Calculated properties

| compound | symmetry | case | theory | remark | electron-phonon resistivity at 300 K [μΩ·cm] | lab value |
|---|---|---|---|---|---|---|
| ordered W0.375Mo0.625 | Fmmm | - | DFT-PBEsol | - | 5.4 | - |
| hcp Cd | - | uniaxial strain ∥ [11-20]: -1.5% | DFT-PBEsol | - | 7.2 | unstrained Cd (hcp, P63/mmc): resistivity = 6.83 μΩ cm (293 K) |
| Sn2Ni5Pt | I4/mmm | - | DFT (r2SCAN) | doubtful | 34.6 | - |
| Ti6AgGa | P-6m2 | - | DFT (r2SCAN) | doubtful | 177.5 | - |
| AlLaGe | P6/mmm | lattice fixed to that of LaGaGe | DFT (r2SCAN) | - | 47.1 | unstrained AlLaGe (body-centred tetragonal, LaPtSi type, I41md): resistivity = 68 μΩ cm (single crystal, 300 K) |
| NbVMo2 | P4/mmm | - | DFT (r2SCAN) | - | 5.4 | - |
| GaMgBa | P4/nmm | lattice fixed to that of BaMgSi | DFT (r2SCAN) | - | 61.8 | - |
| Ti6InGa | P-6m2 | - | DFT (r2SCAN) | doubtful | 65.1 | - |
| La4GaPS2 | P2/m | on the lattice of Y4GaPS2 | DFT (r2SCAN) | - | 51.5 | - |
| Pt2Y2La2O | I4/mmm | - | DFT (r2SCAN) | - | 46.3 | - |
| AlAgLi2 | F-43m | - | DFT (r2SCAN) | - | 6.8 | - |
| Al2B | P-3m1 | - | DFT-PBEsol | - | 5.1 | - |
| W3V2Ta | Amm2 | lattice fixed to that of TaNb2W3 | DFT-PBEsol | - | 14.5 | - |
| NiCu3 | Cmmm | - | DFT-PBEsol | - | 2.9 | Cu0.75Ni0.25 (alloy, Fm-3m): resistivity = 30.6 μΩ cm (polycrystal, 293 K, annealed, nominal composition) |
| BaPdGeSi2 | I4mm | - | DFT-PBEsol | - | 22.0 | - |
| Ti2Al5 | C2/m | - | DFT (r2SCAN) | - | 34.8 | - |
| AlPdTi | P-62m | - | DFT-PBEsol | - | 82.3 | - |
| Ta3NbN2 | P3m1 | - | DFT (r2SCAN) | - | 18.8 | - |
| GaCu2Ti | F-43m | - | DFT (r2SCAN) | - | 26.0 | - |
| Pt2WV | Cmmm | - | DFT-PBEsol | - | 18.5 | - |
| InAu3 | Pm-3m | - | DFT-PBEsol | - | 12.6 | - |
| Ta2WV2 | R-3m | lattice fixed to that of V2WMo2 | DFT-PBEsol | - | 14.3 | - |
| Sc2Ru3Al | Cmmm | - | DFT-PBEsol | - | 14.9 | - |
| ScP | P63/mmc | - | DFT (r2SCAN) | - | 25.8 | - |
| WNiP | P-62m | - | DFT-PBEsol | - | 86.0 | - |
| hexagonal TiB2 | - | - | DFT (r2SCAN) | doubtful: two programs disagree under PBEsol | 6.7 | resistivity = 6.6 μΩ cm (single crystal, 298 K, four-point ac impedance) |
| Nb2WZr | Fm-3m | - | DFT-PBEsol | - | 21.8 | - |
| BaGe2 | I41/amd | lattice fixed to that of BaSi2 | DFT-PBEsol | - | 83.5 | - |
| V6IrNi | Pm-3 | - | DFT (r2SCAN) | - | 66.1 | - |
| SnZrScN | P-6m2 | lattice fixed to that of ScTiSnN | DFT-PBEsol | - | 16.5 | - |
| L12 Al3Y | - | - | DFT-PBEsol | - | 8.0 | - |
| NbHf | P21/m | - | DFT (r2SCAN) | doubtful | 100.3 | - |